DFT results

At the HSE06 hybrid DFT level, Se substituting for Li in Li2O (Fm-3m) (1 in 16) shows a computed maximum gap around the Fermi energy of 2.525 eV, a computed highest occupied to lowest unoccupied eigenvalue gap of 1.145 eV, a net spin magnetic moment per cell of 1 μ_B and a largest local spin magnetic moment μ_spin of 0.274 μ_B. Experiment gives undoped Li2O (Fm-3m) a band gap of 8.0 eV. At the DFT (PBEsol) level, an O_P center (site 2 of 2) in Al2NP (No. 156) (1 of 8 replaced) (remark: doubtful) shows a net spin magnetic moment per cell of 0.179 μ_B and a largest local spin magnetic moment μ_spin of 0.008 μ_B. According to DFT (PBEsol), CaLi2Br4(110) (No. 12) (16.2 Å slab) has a CBM depth below vacuum of 2.55 eV. At the DFT (PBEsol) level, BiCu2Ag2Sr4As3 (No. 44) shows a density of states within about 0.4 eV of the Fermi energy of 0.203 states/eV per atom and an alloy formation enthalpy from the P-6m2 parent compounds Sr2AgCuAs2 and Sr2AgCuBi2 of 34.18 meV/atom. According to DFT (PBEsol), RhCr8(101) (No. 139) (5.4 Å slab) has a density of states within about 0.2 eV of the Fermi energy of 1.094 states/eV per atom. At the DFT (PBEsol) level, a (100)-oriented film of NiCoBaP2 (thickness ~8 Å, Sr replacing the outermost Ba atoms) shows a density of states within about 0.2 eV of the Fermi energy of 0.624 states/eV per atom. At the r2SCAN meta-GGA level, a Va_Si[0] center (next to 3 Ge, 2 Mo, 2 Si and 3 W) in MoW2Ge3Si3 (No. 8) (27-atom host supercell, chemical potentials taken from the elemental phases) shows a ΔE_f of 2.25 eV. At the DFT (PBEsol) level, a (001)-oriented film of NiCoFe (roughly 11 angstroms thick, using the ordered phase's crystallographic axes, outermost iron atoms replaced by aluminum) shows a spin polarisation near the Fermi level of -48.09 % and a largest local spin magnetic moment μ_spin of 2.450 μ_B. At the DFT (PBEsol) level, a Ca_Mg center (site 2 of 2) in clinoenstatite-type magnesium metagermanate (1 of 8 replaced) shows a substitution energy E_sub of -0.60 eV. At the r2SCAN meta-GGA level, a (100) film of WCo3 (about 8 Å thick ({0001} on the underlying hexagonal axes), with Cu for the outermost Co) shows a computed VBM–CBM gap of 0.00 eV. At the vdW-DF2 level, a free-standing 2D crystal of Bi2CaS4 (No. 166) (N = 2 layers) shows an energy of cleavage of 0.25 J/m2. At the HSE12s level, Al5Ni2Ti(100) (No. 139) (7.8 Å slab) shows a density of states within about 0.2 eV of the Fermi energy of 0.363 states/eV per atom. At the r2SCAN meta-GGA level, a (10-10)-oriented film of Cd2Pr (~9 Å thick) shows a computed VBM–CBM gap of 0.00 eV. At the MACE-MPA-0 (machine-learned potential) level, BiIn2NaI6 (No. 146) shows a formation energy of -0.77 eV/atom. According to r2SCAN meta-GGA, CrMoW2N4 (No. 189) (remark: doubtful) has a computed VBM–CBM gap of 0.00 eV. According to evGW0@r²SCAN, a sheet of C2N2H5Cl (Cmc21) (1 layer) (remark: doubtful) has a computed VBM–CBM gap of 10.12 eV.